DFT results

compound & space group & case & method & result & measured \\
\hline
InI & Cmcm & - & PET-OMat-S+D3(BJ) (machine-learned potential) & ΔHf -0.70 eV per atom & formation enthalpy = -27.8 kcal/mol (298 K) \\
Hf2TiCrN4 & P-3m1 & 1 + 1 superlattice & DFT (r2SCAN) & net spin moment 0.33 Bohr magnetons per atom & - \\
cubic CsPbBr3 & Pm-3m & - & DFT-PBEsol & atomic volume 40.3 Å^3/atom & volume = 40.45 Å³/atom (diffraction) \\
La2Pt4AlGeSi2 & P21/m & 2 + 2 superlattice & DFT-PBE & density 10.52 g/cc; average nearest-neighbor distance 2.646 Å; unit-cell parameter a 8.744 Å; b-axis length 4.364 Å; c lattice constant 10.04 Å; β angle of the conventional unit cell 90.08 ° & - \\